Simulation summary

formula & system & experimental value & theory & mean atomic volume [A^3/atom] \\
\hline
trigonal tellurium & +2.4% uniaxial strain along [1-100] & unstrained Te (P3121): volume 33.99 Å³/atom (diffraction) & DFT (LDA) & 32 \\